First-principles data

## tetragonal Ge3SeTe2 (I4/mmm, No. 139)
WC results
remark: doubtful: the gap is so narrow that the bands may be crossed or inverted
calculated minimum direct band gap: 0.064 eV

## tetragonal BiAsO4 (I41/a, No. 88)
PBEsol results
calculated minimum direct band gap: 2.942 eV

## fcc Kr
HSE12 results
calculated minimum direct band gap: 9.135 eV
measured: band gap 11.61 eV (solid)

## tetragonal Cd3Zn2S3Te2 (I-4m2, No. 119)
PBEsol+D3 results
calculated minimum direct band gap: 0.762 eV

## scrutinyite (PbO2), at 6 GPa
HSE06 results
calculated minimum direct band gap: 0.461 eV

## fergusonite LuNbO4 (C2/c, No. 15), +4.5% (001) biaxial strain, out-of-plane dimension fixed
HSE06 results
calculated minimum direct band gap: 5.364 eV
median energy of optical excitations: 9.687 eV

## monoclinic CaBiSe2Br (C2/m, No. 12), (001)-plane biaxial strain: +1.5%
GLLB-SC results
calculated minimum direct band gap: 2.958 eV

## YLuAl2O6 (P-3m1), +2% uniaxial strain along [1-100]
TASK results
calculated minimum direct band gap: 6.016 eV

## trigonal W3MoS7Te (P3m1, No. 156)
HSE06+D3(BJ) results
calculated minimum direct band gap: 1.338 eV

## rhombohedral Sc6TeO12 (R-3, No. 148), at 8 GPa
evGW@r2SCAN results
calculated minimum direct band gap: 7.061 eV
median energy of optical excitations: 11.66 eV

## tetragonal Na2La2SbCl5 (I4/mmm, No. 139), at 1 GPa
r2SCAN+D3(BJ) results
remark: doubtful: the gap is so narrow that the bands may be crossed or inverted
calculated minimum direct band gap: 0.144 eV

## cubic TiS2
ωB97X results
calculated minimum direct band gap: 4.261 eV

## monoclinic Ca8Te3SeH8 (C2/m, No. 12), using the Sr8Te3SeH8 cell parameters
HSE06 results
calculated minimum direct band gap: 1.918 eV

## tetragonal RbAgC2 (P42/mmc, No. 131), using the CsAgC2 cell parameters
PBEsol results
calculated minimum direct band gap: 2.621 eV

## tetragonal In3AlP2Sb2 (P-4m2, No. 115)
HSE06 results
calculated minimum direct band gap: 0.815 eV

## rhombohedral CdZnSSe (R3m, No. 160), sheared by +2.25% between the [1-100] and [0001] axes
HSE06 results
calculated minimum direct band gap: 1.796 eV
measured: Cd0.5Zn0.5S0.5Se0.5 (wurtzite, P63mc): band gap 2.45 eV (film, 300 K, optical transmission)

## trigonal HfPt2Se3Te3 (P31m, No. 157)
rev-vdW-DF2 results
calculated minimum direct band gap: 0.426 eV

## monoclinic CaZnV2O7 (C2, No. 5)
HSE06 results
calculated minimum direct band gap: 4.608 eV
VRH shear modulus G: 27.58 GPa
E_VRH: 75.19 GPa
ν_VRH: 0.363
longitudinal wave velocity of the polycrystalline aggregate: 5.944 km/s
polycrystalline shear wave velocity: 2.757 km/s

## WMoS3Se, isolated sheet
HSE06 results
calculated minimum direct band gap: 2.150 eV
hole effective mass (harmonic mean over directions): 0.438 mₑ

## orthorhombic Li2SnTe3 (Imm2, No. 44)
SCAN0 results
calculated minimum direct band gap: 2.093 eV

## N-Nb2O5 (C2/m), -1.5% biaxial strain in the (100) plane
PBEsol results
calculated minimum direct band gap: 2.142 eV
measured: unstrained Nb2O5 (orthorhombic T-phase, Pbam): band gap 3.42 eV (powder, UV-vis spectroscopy)

## monoclinic BiAsSe3 (P21/m, No. 11)
AM05 results
calculated minimum direct band gap: 0.750 eV

## tetragonal CsRbLi2Te2 (P4mm, No. 99)
HSE06 results
calculated minimum direct band gap: 3.071 eV

## rhombohedral Mg7S5Se2 (R-3m, No. 166)
HSE06 results
calculated minimum direct band gap: 3.837 eV

## monoclinic CaMgHg2Zn3S7 (Cm, No. 8), at 1.5 GPa
HSE06 results
calculated minimum direct band gap: 2.462 eV

## Ba3MgTa2Se9 (P-3m1)
r2SCANh results
calculated minimum direct band gap: 0.950 eV

## pseudobrookite-type Al2TiO5
vdW-DF2 results
calculated minimum direct band gap: 3.275 eV

## zinc-blende BeS (F-43m), +2% biaxial strain in the (001) plane, other dimensions held
vdW-DF3-opt2 results
calculated minimum direct band gap: 5.409 eV

## trigonal Al3Cu3SeS5 (P31m, No. 157)
HISS results
calculated minimum direct band gap: 2.893 eV
hole effective mass (harmonic mean over directions): 0.977 mₑ

## trigonal GaSnO3 (P-31m, No. 162)
vdW-DF3-opt1 results
calculated minimum direct band gap: 1.495 eV

## orthorhombic TlAuSe (Cmcm, No. 63)
HSEsol results
calculated minimum direct band gap: 1.008 eV

## rhombohedral La2Te2S (R-3m, No. 166), +3% (0001) biaxial strain, out-of-plane dimension fixed
PBE0-1/3 results
calculated minimum direct band gap: 3.248 eV